Q: What does AM05 give for CsPbBr2Cl [No. 123] (+1% (110) biaxial strain)?
A: The calculated direct band gap is 1.594 eV.
Measurements on unstrained CsPbBr2Cl (alloy, Pnma) find a band gap of 2.59 eV.

Task: estimate the GLLB-SC result for CuAgCl2 [P-4m2] (at 2 GPa).
Answer: calculated direct band gap 2.129 eV

Q: What does HSE06@PBE give for CaPbZr2O6 [No. 25]?
A: The calculated direct band gap is 4.623 eV.

Q: What does PBE+D3(BJ) give for Bi2Te3 [No. 166] (+2% (0001) biaxial strain) (remark: doubtful: the gap is so narrow that the bands may be crossed or inverted)?
A: The calculated direct band gap is 0.127 eV.
Experiment gives unstrained Bi2Te3 (R-3m) a smallest direct gap of 0.18 eV.

Q: What does HSE06@PBE give for Sb2Se3 [No. 169]?
A: The calculated direct band gap is 1.477 eV.
When Sb2Se3 (phase not stated) is measured, the smallest direct gap is 1.17 eV (polycrystal, stoichiometric).

Task: estimate the WC result for SiO2 [No. 119] (-0.75% (100) biaxial strain).
Answer: calculated direct band gap 6.537 eV
Experimentally, unstrained SiO2 (P42/mnm) has an optical gap of 8.75 eV (single crystal, 290 K, optical absorption threshold).

Task: estimate the PBE0@PBE result for Na4ZrCO6 [No. 5].
Answer: calculated direct band gap 5.950 eV

Q: What does HSE06@PBE give for wurtzite AlSb (+1.2% (0001) biaxial strain)?
A: The calculated direct band gap is 1.328 eV.
Measurements on unstrained AlSb (F-43m) find a smallest direct gap of 2.2 eV (Gamma-point gap).